Computed values

Crystal  Space group  Case  Method  Remark  Result  measured
monoclinic digallium trisulfide  -  ε_[010] = -1.5%, uniaxial  r2SCAN meta-GGA  -  calculated minimum direct band gap 2.329 eV  unstrained Ga2S3 (monoclinic, Cc): band gap = 3.05 eV (single crystal, 300 K, thermoreflectance)
Sn2Ge5Si  P3m1  -  optPBE-vdW  -  lowest zone-center optical phonon frequency (negative if imaginary) 42.47 cm-1  -
caesium orthovanadate  Imm2  -  HISS  doubtful  orientationally averaged effective hole mass (harmonic average) 3.596 m0  -
GeBi4Te7  P-3m1  -3% biaxial strain parallel to (0001), zero out-of-plane strain  r²SCAN+rVV10  -  calculated E_g 0.52 eV  unstrained GeBi4Te7 (P-3m1): band gap = 0.21 eV (powder, temperature dependence of resistivity in the intrinsic region)
Na3LiSr2O4  Cm  -  mTASK  -  average electron effective mass 0.51 m0  -
Tl2CdZnF6  P4/mmm  at 6 GPa  r2SCAN meta-GGA  -  lowest zone-center optical phonon frequency (negative if imaginary) -30.96 cm-1; orientationally averaged electronic relative permittivity ε_r,∞ 3.252; n_∞ (orientational average) 1.803; birefringence Δn (n_e − n_o) 0.004  -
LiO2Cl  C2/c  -  RPA@r²SCAN  doubtful: it includes the strain energy of another functional's geometry  heat of formation -0.74 eV per atom  -
AuLi  P2_13  lattice fixed to that of AuZn  WC  -  density of states N(E) averaged over approximately E_F ± 0.2 eV 0.236 states/eV per atom  -
Co3Si  Fm-3m  -  DFT (PBEsol)  -  calculated E_g 0.00 eV  Co3Si (phase not stated): band gap = 0 eV (metallic, no gap)
NbSnS2Se2  P-6m2  -  DFT-LDA  -  density of states N(E) averaged over approximately E_F ± 0.2 eV 0.593 states/eV per atom  -
AuPt2Zn  I-4m2  -  SG4  -  heat of formation -0.18 eV per atom  -
BaCdAu2Ag  F222  -  vdW-DF-C09  -  atomic volume 24.1 Å^3/atom  -
Cd4S2SeTe  I-42m  -  PBEsol+D3(BJ)  -  average electron effective mass 0.07 m0  -
Cs2Ca2AsBi  P4mm  -  PET-OMAD-S (machine-learned potential)  -  Hill shear modulus 10.24 GPa; polycrystalline Young's modulus (Hill) 25.87 GPa; elastic constant C11 37.66 GPa; elastic constant C12 7.18 GPa; elastic constant C13 11.89 GPa; elastic constant C33 27.60 GPa  -
Ta3Ni  Pm-3n  -  r2SCAN meta-GGA  -  calculated density 15.38 g cm⁻³; nearest-neighbor distance averaged over all atoms 2.607 angstrom; a-axis lattice constant 5.065 angstrom; mean Ni–neighbor distance (12 nearest neighbors) 2.831 angstrom  -
InAl2B2As5  R3m  -  r2SCAN meta-GGA  -  a-axis lattice constant 3.819 angstrom; c-axis lattice parameter 48.08 angstrom; calculated density 4.635 g cm⁻³; nearest-neighbor distance averaged over all atoms 2.262 angstrom; minimum first-shell distance around As 2.074 angstrom; largest As–ligand distance in the first coordination shell 2.525 angstrom  -
Zn6Te5Se  Cm  -  GLLB-SC  -  orientationally averaged effective hole mass (harmonic average) 0.242 m0  -
TaZn5  P-62m  -  WC  -  calculated E_g 0.00 eV  -
HfNb2VC4  I4/mmm  -  DFT (PBEsol)  -  atomic volume 10.8 Å^3/atom  -
KNa3S2  P-4m2  -  DFT (PBEsol)  doubtful  orientationally averaged effective hole mass (harmonic average) 4.155 m0  -
CsLiHgTe2  I-4m2  -  r2SCAN meta-GGA  -  heat of formation -0.93 eV per atom  -
NbRh2Cu  P4/mmm  on the lattice of ZrRh2Cu  r2SCAN meta-GGA  -  density of states N(E) averaged over approximately E_F ± 0.2 eV 0.265 states/eV per atom; average v_F 4.819 10⁵ m/s; direction-averaged Drude plasma frequency 3.682 eV; bare in-plane plasma frequency ω_p,ab 3.787 eV; c-axis unscreened plasma energy 3.462 eV; ⟨ρλ⟩ (orientational average) 22.52 10⁻¹⁶ Ω m²  -
RbIrS2  R-3m  -  DFT (PBEsol)  -  elastic constant C13 44.26 GPa; elastic constant C33 91.94 GPa; elastic constant C44 38.87 GPa; Hill-averaged Poisson ratio 0.261; aggregate compressional wave velocity V_P 4.434 km s⁻¹; isotropic aggregate V_S 2.521 km s⁻¹  -
ScTaMo4  F-43m  -  r2SCAN meta-GGA  -  calculated density 9.684 g cm⁻³; nearest-neighbor distance averaged over all atoms 2.796 angstrom; a-axis lattice constant 7.478 angstrom; average distance from the Ta site to its 16 nearest neighbors 3.135 angstrom  -